Q: What does PET-OMAD-S (machine-learned potential) give for CsRbGeBrI5 (Imm2)?
A: The bulk modulus is 13 GPa.

Q: What does PET-OMAD-S (machine-learned potential) give for ZrN (P6_3/mmc) (cell parameters taken from TaN)?
A: The bulk modulus is 382 GPa.
In experiments on unstrained ZrN (Fm-3m), the bulk modulus is 248 GPa.

Task: estimate the PBE result for BSb (F-43m).
Answer: bulk modulus 98 GPa

Task: estimate the PBE result for Ga2AlP2Sb (P3m1) (cell parameters taken from Ga2AlAs2Sb).
Answer: bulk modulus 43 GPa

Task: estimate the PET-MAD-S 1.6 (machine-learned potential) result for BiVO4 (Cmmm).
Answer: bulk modulus 156 GPa
Measurements on BiVO4 (C2/c) find a bulk modulus of 150 GPa.

Task: estimate the SevenNet-l3i5 (machine-learned potential) result for Ru11Rh (Pmm2).
Answer: bulk modulus 301 GPa

Q: What does r²SCAN give for Ag?
A: The bulk modulus is 105 GPa.
Experimentally, it has a bulk modulus of 101 GPa (fcc, 298 K).

Task: estimate the LDA result for rock-salt ScSe (Fm-3m).
Answer: bulk modulus 99 GPa

Task: estimate the PBEsol result for cubic SnHfO3.
Answer: bulk modulus 179 GPa

Task: estimate the PET-OMAD-S (machine-learned potential) result for Nb3AsP2 (Cm) (Cm configuration, 42% heteroatomic pairs).
Answer: bulk modulus 170 GPa

Q: What does PBEsol give for B2 IrAl (Pm-3m)?
A: The bulk modulus is 247 GPa.

Q: What does MACE-MPA-0 (machine-learned potential) give for zinc-blende HgSe (F-43m)?
A: The bulk modulus is 40 GPa.
When it is measured, the bulk modulus is 53.8 GPa.

Q: What does PET-OMat-S (machine-learned potential) give for Ta2SiGe3 (Amm2)?
A: The bulk modulus is 147 GPa.

Task: estimate the SevenNet-l3i5 (machine-learned potential) result for PbTiO2Te (P4mm).
Answer: bulk modulus 67 GPa

Task: estimate the PBEsol result for Al3AsP2 (P3m1).
Answer: bulk modulus 82 GPa

Task: estimate the rev-vdW-DF2 result for ZrSSe (P3m1).
Answer: bulk modulus 37 GPa

Q: What does PBE give for rock-salt InN (Fm-3m)?
A: The bulk modulus is 159 GPa.
Experiment gives it a bulk modulus of 163 GPa (rock-salt, high-pressure phase, zero-pressure value, energy-dispersive XRD).

Task: estimate the PBE result for Ga4SbAs3 (P-43m).
Answer: bulk modulus 57 GPa

Q: What does PET-OMat-S+D3(BJ) (machine-learned potential) give for beta-Sn3N4 (P63/m)?
A: The bulk modulus is 113 GPa.
Experiment gives Sn3N4 (Fd-3m) a bulk modulus of 158 GPa (powder, high-pressure X-ray diffraction in argon).

Q: What does PET-OMat-S (machine-learned potential) give for Nb3W2Mo2 (Fmm2)?
A: The bulk modulus is 220 GPa.

Task: estimate the r²SCAN result for Au2Pb (Fd-3m).
Answer: bulk modulus 96 GPa

Q: What does PBEsol give for WGe2SiO8 (Cmm2)?
A: The bulk modulus is 192 GPa.

Task: estimate the r²SCAN result for PdPt3 (Pm-3m).
Answer: bulk modulus 252 GPa

Q: What does EAM (force field) give for Co2PdPtCu4 (P4mm)?
A: The bulk modulus is 135 GPa.